{"compound": "Cd2Si2PSbAs2", "space_group": "C2, no. 5", "method": "DFT-HSE06", "enthalpy of formation [eV atom⁻¹]": -0.2}
{"compound": "SiO2", "space_group": "Cc", "lab value": "formation enthalpy = -907.4 kJ/mol, or -3.135 eV/atom (298.15 K, assessed thermochemical data)", "method": "DFT-PBEsol", "enthalpy of formation [eV atom⁻¹]": -2.9}
{"compound": "ZrAuAl", "space_group": "F-43m, no. 216", "method": "rSCAN", "enthalpy of formation [eV atom⁻¹]": -0.7}
{"compound": "Y3HfZn4", "space_group": "P4/mmm, no. 123", "method": "r²SCAN+SOC", "enthalpy of formation [eV atom⁻¹]": -0.3}
{"compound": "Mg2Cu3P", "space_group": "R-3m, no. 166", "method": "DFT-r2SCAN", "enthalpy of formation [eV atom⁻¹]": -0.2}
{"compound": "ZrCuAg", "space_group": "P4/nmm, no. 129", "method": "DFT (LDA)", "enthalpy of formation [eV atom⁻¹]": 0.0}
{"compound": "MoIr4Al3", "space_group": "P4/mmm, no. 123", "method": "DFT (LDA)", "enthalpy of formation [eV atom⁻¹]": -0.6}
{"compound": "Ir2Si3", "space_group": "P6_3/mmc, no. 194", "method": "OFR2", "enthalpy of formation [eV atom⁻¹]": -0.5}